| crystal | space group | case | experiment | functional | remark | result |
|---|---|---|---|---|---|---|
| ScGaO3 | R3c | on the lattice of InGaO3 | - | PBEsol | - | elastic constant C33 222.0 GPa; elastic constant C44 62.48 GPa |
| orthorhombic palladium monosilicide | - | (010)-plane biaxial strain: +4.5%, cell clamped out of plane | unstrained PdSi (B31, Pnma): band gap 0 eV (a metal, no gap) | PBEsol | - | theoretical band gap 0.0 eV |
| NiF2 | P42/mnm | on the lattice of MnF2 | unstrained NiF2 (rutile, P42/mnm): ordered moment 2 μB (for Ni) | PBE | - | largest spin moment on one atom 1.721 μB |
| orthorhombic O5 Ti1 W1 | Amm2 | - | - | PBE | without LO-TO splitting | highest zone-center phonon 827 cm⁻¹ |
| hexagonal ordered Hf0.5Ti0.5N | P-6m2 | biaxially strained by -2% in the (11-20) plane | - | PBE | - | density of states within about 0.2 eV of the Fermi level 0.232 states/eV per atom |
| In4P3As | P-4m2 | - | - | AM05 | - | formation energy -0.2 eV per atom |
| In2Ga3As5 | R3m | - | - | PBEsol | - | density 5.423 g/cm³; mean distance to the nearest neighbour 2.497 Å; lattice constant a 4.125 Å; lattice constant c 50.72 Å; mean distance from the As site to its 4 nearest neighbours 2.531 Å |
| orthorhombic Ca1 H8 Mg3 | Immm | - | - | GLLB-SC | - | hole mass (harmonic mean over directions) 1.062 m_e |
| hexagonal hafnium nitride (HfN) | P63/mmc | - | - | r2SCAN | without LO-TO splitting | highest zone-center phonon 648 cm⁻¹ |
| HfSSe | P3m1 | - | - | GW (G₀W₀@PBE) | - | theoretical smallest direct gap 2.425 eV |
| orthorhombic cadmium indium selenide (CdIn2Se4) | Ama2 | - | - | PBE+D3(BJ) | doubtful: it includes the strain energy of another functional's geometry | energy relative to the I-42m order 17.86 meV/atom |
| CsTlAs2F12 | P-1 | -3.6% biaxial strain in the (001) plane | - | PBEsol | - | volume 16 Å³ per atom |
| trigonal C1 N2 Nb1 Zr2 | P3m1 | under 6 GPa pressure | - | PBE | - | density of states at the Fermi level 0.304 states/eV per atom |
| hexagonal Al1 N3 Ti2 V2 | P63mc | under 12 GPa pressure | - | PBE | - | volume 10 Å³ per atom |
| ZnCNi3 | Pm-3m | - | - | r2SCAN | - | density of states within about 0.2 eV of the Fermi level 0.790 states/eV per atom |
| Ba2ScTaO6 | P4/mmm | +1.5% biaxial strain in the (110) plane, other dimensions held | - | PBE | - | lowest optical phonon at the zone centre (negative if imaginary) -160.7 cm⁻¹ |
| hexagonal C2 Mo1 Si1 | P63mc | (0001)-plane biaxial strain: +2%, cell clamped out of plane | - | PBEsol | - | mean distance to the nearest neighbour 1.952 Å; shortest distance from Si to its first shell of neighbours 1.908 Å; longest distance from Si to its first shell of neighbours 1.959 Å |
| hexagonal lithium niobite (LiNbO2) | P63/mmc | - | - | GW (G₀W₀@PBE) | - | theoretical smallest direct gap 2.415 eV |
| CrBr2 | P-1 | - | - | SevenNet-l3i5+D3(BJ) (machine-learned potential) | - | volume 26 Å³ per atom |
| Hf7NbC4 | R3m | - | - | SevenNet-l3i5 (machine-learned potential) | - | bulk modulus 137 GPa |
| CoPd2NiGe4 | Pm | - | - | AM05 | - | density of states within about 0.2 eV of the Fermi level 0.326 states/eV per atom |
| AuInTe2 | P-6m2 | at 0.5 GPa | - | LDA | - | theoretical band gap 0.0 eV |
| cubic calcium magnesium tungstate (Ca2MgWO6) | Fm-3m | - | - | r2SCAN | - | density 5.391 g/cm³; mean distance to the nearest neighbour 2.085 Å; lattice constant a 7.794 Å; mean distance from the Ca site to its 12 nearest neighbours 2.756 Å |
| hexagonal ordered W0.75Mo0.25S2 | P-6m2 | under 6 GPa pressure | - | PBE+D3(BJ) | - | lattice constant a 3.106 Å; lattice constant c 23.06 Å; density 7.794 g/cm³; mean distance to the nearest neighbour 2.388 Å; shortest distance from S to its first shell of neighbours 2.381 Å; longest distance from S to its first shell of neighbours 2.390 Å |
| monoclinic Cd2 Hg2 S1 Te3 | Pm | biaxially strained by +1.2% in the (100) plane | - | Stillinger-Weber (force field) | - | energy relative to the unstrained cell 1.629 meV/atom; mean in-plane stress, positive in tension 0.670 GPa |
| L12 MnPd3 | Pm-3m | - | MnPd3 (I4/mmm): volume 14.83 Å³/atom (diffraction) | PBE | - | volume 15 Å³ per atom |
| monoclinic K2 Nb1 O6 V1 | Pm | - | - | MACE-MPA-0 (machine-learned potential) | doubtful; without LO-TO splitting | highest zone-center phonon 882 cm⁻¹ |
| tetragonal Al2 Mn1 Te4 | I-42m | shear strain of +3.6% between the [001] and [100] directions | - | PBE | - | electron effective mass 0.71 electron masses |
| Ti4SSe6Te | Pm | - | - | LDA | - | density of states within about 0.4 eV of the Fermi level 0.542 states/eV per atom |
| cubic rubidium zinc fluoride | - | (110)-plane biaxial strain: +2%, cell clamped out of plane | - | r2SCAN | doubtful | hole mass (harmonic mean over directions) 1.270 m_e |
| monoclinic Nb1 O5 V1 | Cm | biaxially strained by -3.6% in the (001) plane | - | PBEsol | - | longest distance from Nb to its first shell of neighbours 2.428 Å; strain normal to the (001) plane 5.064 % |
| CdPbSSe | Cm | - | - | PET-OMat-S (machine-learned potential) | - | bulk modulus 23 GPa |